compound; symmetry; system; method; remark; result; observed
hexagonal ordered W₀.₅Mo₀.₅Co₃; P6̄m2, #187; (0001) in-plane biaxial strain of +1%, no out-of-plane cell relaxation; EAM (force field); -; "ΔE vs. the undeformed cell 3.120 meV atom⁻¹; half-trace of the in-plane stress tensor (compression negative) 3.998 GPa"; -
Cd2AsBr; P3m1; -; SevenNet-0 (machine-learned potential); -; E_form -0.4 eV atom⁻¹; -
cubic intermetallic ZrMoCo₄; F4̄3m, #216; -; PBE+rVV10L; doubtful: it includes the strain energy of another functional's geometry; E_form -0.1 eV atom⁻¹; -
Mn; Fm-3m; -; MEAM (force field); -; atomic volume 13 A^3/atom; Mn (I-43m): volume 12.21 Å³/atom (298 K, diffraction)
orthorhombic beryllium zinc oxide (Be₃ZnO₄); Amm2, #38; -; DFT-PBEsol; -; longest center-to-vertex distance in the O coordination polyhedron 1.945 angstrom; -
orthorhombic ordered Hf₀.₇₅Ti₀.₂₅Ge; Cmmm, #65; -; DFT-PBE; -; average DOS within approximately ±0.2 eV of the Fermi level 0.273 states/eV per atom; -
trigonal HfIP; P3m1, #156; -; r2SCAN+rVV10; -; atomic volume 27 A^3/atom; -
rhombohedral ordered GaP₀.₂As₀.₈; R3m, #160; -; DFT (LDA); -; direction-averaged hole mass mh (harmonic mean) 0.081 m₀; -
Re3B; Cmcm; -0.5% biaxial strain in the (001) plane; PET-OMat-S (machine-learned potential); -; atomic volume 13 A^3/atom; unstrained Re3B (Cmcm): volume 12.21 Å³/atom (diffraction)
monoclinic In₆N₅P; Cm, #8; -; PET-MAD-S 1.6 (machine-learned potential); -; E_form -0.1 eV atom⁻¹; -
orthorhombic ordered Sn₀.₅Si₀.₅O₂; Cmmm, #65; -; DFT-PBEsol; -; effective mass of electrons 0.27 m₀; -
fluorite-type CoSi2; Fm-3m; -4.5% biaxial strain in the (001) plane, other dimensions held; AM05; without LO-TO splitting; ω_max(Γ) 439 1/cm; -
rhombohedral vanadium aluminum oxide (VAlO₃); R32, #155; under uniaxial strain of +2% in the [112̄0] direction; DFT-PBEsol; -; atomic volume 9 A^3/atom; -
cadmium titanium chloride (CdTiCl₆); -; nanosheet, biaxial in-plane strain ε = +1.6%; DFT-PBEsol; -; lowest zone-center optical phonon frequency (negative if imaginary) 37.75 1/cm; -
HfWN2; P-6m2; -1.2% biaxial strain in the (0001) plane; SevenNet-0 (machine-learned potential); -; "ΔE vs. the undeformed cell 5.604 meV atom⁻¹; half-trace of the in-plane stress tensor (compression negative) -7.831 GPa"; -
monoclinic ordered Ga₀.₇₅Al₀.₂₅N; Pm, #6; -; DFT (LDA); -; calculated direct band gap 2.568 eV; Ga0.75Al0.25N (alloy, P63mc): band gap 3.95 eV (film, 106 nm, 300 K, spectroscopic ellipsometry)
orthorhombic yttrium scandium aluminum nitride (YScAl₂N₄); Pmm2, #25; Pmm2 atomic arrangement with 62% mixed pairs; DFT-PBEsol; -; total energy minus that of the Pmm2 configuration in which 46% of pairs are unlike 111.1 meV atom⁻¹; -
cubic bismuth trichloride (BiCl₃); Pm3̄m, #221; -; PET-MAD-S 1.6 (machine-learned potential); -; atomic volume 39 A^3/atom; BiCl3 (Pna21): volume 27.58 Å³/atom (diffraction)
orthorhombic AlB₂Sb₃; Fmm2, #42; -; DFT (LDA); -; calculated E_gap 0.0 eV; -
tetragonal lanthanum palladium phosphide (LaPd₂P₂); I4/mmm, #139; -; AM05; -; average DOS within approximately ±0.2 eV of the Fermi level 0.296 states/eV per atom; -
monoclinic scandium aluminum nitride (Sc₂AlN₃); C2/m, #12; -; PET-OMAD-S (machine-learned potential); -; atomic volume 10 A^3/atom; -
trigonal Pb₆S₂SeTe₃; P31m, #157; lattice fixed to that of Hg₆SeS₂Te₃; PET-OMat-S (machine-learned potential); -; lowest zone-center optical phonon frequency (negative if imaginary) -34.09 1/cm; -
trigonal hafnium molybdenum nitride (HfMoN₂); P3̄m1, #164; -; DFT (LDA); -; lowest zone-center optical phonon frequency (negative if imaginary) 159.8 1/cm; -
rhombohedral thallium neodymium telluride (TlNdTe₂); R3̄m, #166; lattice fixed to that of CsNdTe₂; DFT-PBEsol; -; calculated E_gap 0.0 eV; -
trigonal thallium manganese vanadium fluoride (TlMnVF₆); P321, #150; -; DFT-r2SCAN; -; maximum spin magnetic moment on a single atom 4.620 μB; -
orthorhombic intermetallic PtAgCuAl; Pmmm, #47; under uniaxial strain of +1.6% in the [010] direction; DFT-PBEsol; -; calculated E_gap 0.0 eV; -
CaMg2Sb2; P-3m1; -1.2% biaxial strain in the (10-10) plane; DFT-PBEsol; without LO-TO splitting; ω_max(Γ) 248 1/cm; -
rhombohedral ordered Mg₀.₅Cd₀.₅Se; R3̄m, #166; lattice fixed to that of MgZnSe₂; DFT-PBEsol; -; "arithmetic mean of the Voigt and Reuss shear moduli 48.15 GPa; aggregate Young's modulus Y (VRH) 125.3 GPa; C11 168.1 GPa; C12 66.53 GPa; C13 80.46 GPa"; -
trigonal S₂Se₂VW; P3m1, #156; lattice fixed to that of TaWS₂Se₂; DFT (LDA); -; "average DOS within approximately ±0.2 eV of the Fermi level 0.474 states/eV per atom; spin polarisation near the Fermi level -23.24 %; maximum spin magnetic moment on a single atom 0.446 μB"; -
rhombohedral magnesium cobalt oxide (MgCoO₃); R3̄, #148; -; DFT-PBE; -; compression modulus 168 GPa; -
rock-salt magnesium sulphide; -; (001) plane strained biaxially by +2%; DFT (LDA); -; static dielectric constant 16; unstrained MgS (rock salt, Fm-3m): static permittivity 11
trigonal ordered In₀.₅Ga₀.₅N; P3m1, #156; (101̄0) plane strained biaxially by +1%; PET-MAD-S 1.6 (machine-learned potential); -; "ΔE vs. the undeformed cell 2.602 meV atom⁻¹; half-trace of the in-plane stress tensor (compression negative) 2.992 GPa"; -